First-principles data

Within GGA-PBEsol, anatase TiO2 in I41/amd (remark: without LO-TO splitting) is found to have a highest zone-center phonon of 622 cm⁻¹. Experimentally, TiO2 (I41/amd) has a highest zone-centre phonon of 639 cm⁻¹ (anatase, powder, Raman).